DFT results

We ran HSE06 on ordered Cs0.5K0.5InF3 (space group P2_1/m) and found that its calculated Eg (direct) is 4.41 eV and its bandgap calculated with spin–orbit coupling (SOC) is 4.37 eV.
We ran r2SCAN+rVV10 on silicon(IV) oxide (SiO2) (space group C2/m) and found that its volume per atom is 15.5 A^3/atom. Experiment gives SiO2 (P3221) a volume of 12.56 Å³/atom (diffraction).